## NdThNi4 [P6/mmm], (10-12) surface, no spin
PBEsol results
work function: 3.5 eV

## SbTe2 [C2/m]
r2SCAN+rVV10 results
K0: 21 GPa

## ScRh5 [Cmmm]
r²SCAN results
total magnetic moment per atom: 0.0 μ_B/atom

## Dy6Co2Ga [Immm]
r²SCAN results
cell volume per atom: 24 Å³/atom

## η2-CuAl [C2/m]
r²SCAN results
cell volume per atom: 14 Å³/atom
lab value: volume 14.03 Å³/atom (diffraction)

## La23EuCu23ZnBi32 [P1]
r2SCAN+rVV10 results
remark: the magnetic order is undecided
largest local moment: 6.82 μ_B
net magnetization: 0.04 T
energy of the lowest non-ferromagnetic order relative to the ferromagnetic state: 0.0 meV per magnetic atom

## sodium tetratitanate (Na2Ti4O9) [P-3c1]
r2SCAN+rVV10 results
calculated E_gap: 2.6 eV

## Cs2Cd3S4 [Ibam]
G0W0 with spin-orbit coupling results
calculated E_gap: 3.5 eV

## Ca2HfTiO6 [P21/m]
r²SCAN results
total magnetic moment per atom: 0.0 μ_B/atom

## Sc3Hg2N2 [R-3m]
r²SCAN results
area-averaged γ of the equilibrium crystal shape (ECS): 1.04 J m-2
percentage area of the main crystallographic form in the equilibrium habit: 39 %
equilibrium crystal shape (ECS) flatness: 1.12
crystal elongation from the Wulff construction: 1
formation energy at a particle size of 5 nm: -1.236 eV/atom

## lead aluminate (PbAl2O4) [Ama2], start: r²SCAN
GW (G₀W₀@r2SCAN) results
calculated E_gap: 6.3 eV

## Sr2PdO3 [Imm2]
r2SCAN+rVV10 results
total magnetic moment per atom: 0.0 μ_B/atom

## Zr3Ni4Sn3 [I-4m2]
r²SCAN results
E_f: -0.6 eV/atom

## AgZnInO3 [R3m]
r²SCAN results
total magnetic moment per atom: 0.0 μ_B/atom

## Sc9Ti2Ta2C11 [P1]
r²SCAN results
calculated E_gap: 0.0 eV

## Sr4GeTe2 [I-42d]
r²SCAN results
cell volume per atom: 35 Å³/atom